First-principles data

NiPdPtMn<sub>3</sub> (#25)
functional: PET-OMat-S (machine-learned potential)
remark: not the ground state
lowest optical phonon at the zone centre (negative if imaginary): 84.02 cm⁻¹

silver phosphide (#25)
functional: PBEsol
lowest optical phonon at the zone centre (negative if imaginary): 17.37 cm⁻¹

Pt<sub>6</sub>FeMn (#123)
functional: MACE-MPA-0 (machine-learned potential)
lowest optical phonon at the zone centre (negative if imaginary): 79.19 cm⁻¹

rocksalt sodium hydride, -0.5% biaxial strain in the (001) plane
functional: PBEsol
lowest optical phonon at the zone centre (negative if imaginary): 507.3 cm⁻¹
mean electronic relative permittivity: 3.261
long-wavelength refractive index (mean over directions): 1.806
birefringence (extraordinary less ordinary index): 0.004
experiment: unstrained NaH (Fm-3m): refractive index 1.47 (at 589 nm, 298 K)

Ta5NbC6 (P-3m1)
functional: PET-MAD-S 1.6 (machine-learned potential)
lowest optical phonon at the zone centre (negative if imaginary): 67.56 cm⁻¹

vanadium diselenide, two-dimensional structure, +1% biaxial strain in its plane
functional: SevenNet-0 (machine-learned potential)
lowest optical phonon at the zone centre (negative if imaginary): 110.1 cm⁻¹

CdCaI<sub>4</sub> (#12)
functional: PBE+D3(BJ)
lowest optical phonon at the zone centre (negative if imaginary): 38.21 cm⁻¹

Ga2SeS, sheet, +1% biaxial strain in its plane
functional: PBEsol
lowest optical phonon at the zone centre (negative if imaginary): 60.43 cm⁻¹

2H-tin disulfide, +1.6% biaxial strain in the (0001) plane, other dimensions held
functional: PBE+D3(BJ)
lowest optical phonon at the zone centre (negative if imaginary): 193.1 cm⁻¹
mean electronic relative permittivity: 8.039
experiment: unstrained SnS2 (P-3m1): electronic permittivity 5.7 (along c)

SnPb<sub>3</sub>Se<sub>2</sub>Te<sub>2</sub> (#47)
functional: PET-MAD-S 1.6 (machine-learned potential)
lowest optical phonon at the zone centre (negative if imaginary): -71.57 cm⁻¹

RbCsCl<sub>2</sub> (#123), +2% biaxial strain in the (001) plane
functional: PBE
lowest optical phonon at the zone centre (negative if imaginary): 26.96 cm⁻¹
mean electronic relative permittivity: 2.622

AlB2-type TaB2 (P6/mmm), +1.12% shear strain between [11-20] and [1-100]
functional: PBE
lowest optical phonon at the zone centre (negative if imaginary): 393.1 cm⁻¹

Al<sub>3</sub>PAs<sub>2</sub> (#156)
functional: GFN1-xTB (tight binding)
lowest optical phonon at the zone centre (negative if imaginary): 45.73 cm⁻¹

Sc<sub>2</sub>PbTe<sub>4</sub> (#166)
functional: LDA
lowest optical phonon at the zone centre (negative if imaginary): 42.87 cm⁻¹

germanium carbide, two-dimensional structure
functional: GFN1-xTB (tight binding)
lowest optical phonon at the zone centre (negative if imaginary): 222.2 cm⁻¹

TaMoS4 (P-6m2), +1% biaxial strain in the (0001) plane, other dimensions held
functional: PBE+D3(BJ)
lowest optical phonon at the zone centre (negative if imaginary): 25.95 cm⁻¹

chalcopyrite copper gallium diselenide, -1% uniaxial strain along [001]
functional: PBEsol+D3(BJ)
lowest optical phonon at the zone centre (negative if imaginary): 48.54 cm⁻¹

HfAl<sub>2</sub>BaO<sub>6</sub> (#155)
functional: r²SCAN
lowest optical phonon at the zone centre (negative if imaginary): -239.7 cm⁻¹

AlGaNi<sub>8</sub>Y<sub>2</sub> (#65)
functional: PET-OMat-S (machine-learned potential)
lowest optical phonon at the zone centre (negative if imaginary): 95.09 cm⁻¹

AlB2-type magnesium diboride (#191), +4.5% uniaxial strain along [1-100]
functional: r²SCAN
lowest optical phonon at the zone centre (negative if imaginary): 315.1 cm⁻¹

arsenic triiodide (#148), at 1 GPa
functional: r²SCAN+D3(BJ)
lowest optical phonon at the zone centre (negative if imaginary): 41.52 cm⁻¹

CuPt-ordered AlGaAs<sub>2</sub>
functional: PBE
lowest optical phonon at the zone centre (negative if imaginary): 67.39 cm⁻¹

Ti<sub>2</sub>TaBa<sub>3</sub>O<sub>9</sub> (#123)
functional: SevenNet-l3i5 (machine-learned potential)
lowest optical phonon at the zone centre (negative if imaginary): 61.53 cm⁻¹

Bi4P3Cl3 (Cm)
functional: MACE-MPA-0 (machine-learned potential)
lowest optical phonon at the zone centre (negative if imaginary): 15.47 cm⁻¹